Q: What does r²SCAN give for LiU6Be2 (space group P6/mmm, No. 191)?
A: The shear modulus of elasticity is 176 GPa and the elastic modulus (E) is 387 GPa.

Task: estimate the r²SCAN result for NiCuBeSi (space group P4/nmm, No. 129).
Answer: shear modulus of elasticity 68 GPa and elastic modulus (E) 181 GPa

Q: What does r²SCAN give for LaScSi (space group I4/mmm, No. 139)?
A: The shear modulus of elasticity is 43 GPa and the elastic modulus (E) is 106 GPa.

Task: estimate the r²SCAN result for HfTaC2 (space group R-3m, No. 166).
Answer: shear modulus of elasticity 220.2 GPa and elastic modulus (E) 528 GPa
Experimentally, HfTaC2 (alloy, Fm-3m) has a Young's modulus of 549 GPa (95.7% dense).

Q: What does r²SCAN give for CaNi2Zn3 (space group P6/mmm, No. 191)?
A: The shear modulus of elasticity is 48 GPa and the elastic modulus (E) is 123 GPa.

Q: What does r²SCAN give for LiGdAl2 (space group Fm-3m, No. 225)?
A: The shear modulus of elasticity is 27 GPa and the elastic modulus (E) is 68 GPa.

Task: estimate the r²SCAN result for L21 Ni2TaGa.
Answer: shear modulus of elasticity 51 GPa and elastic modulus (E) 142 GPa

Task: estimate the r²SCAN result for Li4Mg4Ge3 (space group P-3m1, No. 164).
Answer: shear modulus of elasticity 41.5 GPa and elastic modulus (E) 97 GPa